First-principles data

We ran HSE06 on lithium aluminum disulfide (I4̄2d) and found that its computed electronic band gap is 4.60 eV.
When NbHfTaC3 (Imm2) is calculated with PBEsol, the intrinsic resistivity at 300 K is 17.6 micro-ohm cm.
When scheelite-type calcium molybdate (+1% biaxial strain in the (110) plane) is calculated with r2SCAN (remark: without LO-TO splitting), the highest Γ-point phonon frequency is 892 cm⁻¹. Experiment gives unstrained CaMoO4 (I41/a) a highest zone-centre phonon of 877 cm⁻¹ (Raman spectroscopy).
We ran HSE06+D3(BJ) on ordered W₀.₇₅Mo₀.₂₅S₀.₇₅Se₁.₂₅ (P3m1) (-1% biaxial strain in the (0001) plane) and found that its computed electronic band gap is 1.20 eV.
We ran optB88-vdW on PbSi₂CGe₂ (Imm2) and found that its wavenumber of the lowest-lying optical phonon at the Brillouin zone centre (negative if imaginary) is 41.72 cm⁻¹.
When ordered In₀.₈Ga₀.₂P₀.₄Sb₀.₆ (R3m) is calculated with PET-OMAD-S (machine-learned potential), the V/N is 29.5 Å³/atom.
We ran PBEsol on BaCaMg (I4mm) (on the lattice of BaCaZn) and found that its N(E) within ~0.2 eV of EF is 1.092 states/eV per atom, its avg. Fermi velocity vF is 3.217 10⁵ m/s, its intraband plasma frequency ωp (isotropic average) is 3.389 eV, its ħω_p,ab is 3.595 eV, its c-axis Drude plasma frequency is 2.937 eV and its bulk resistivity × MFP, directional mean is 16.49 10⁻¹⁶ Ω m².
When NbPtAl2 (P4/mmm) (-1.5% uniaxial strain along [001]) is calculated with MN15-L, the N(E) within ~0.2 eV of EF is 0.431 states/eV per atom and the avg. Fermi velocity vF is 4.750 10⁵ m/s.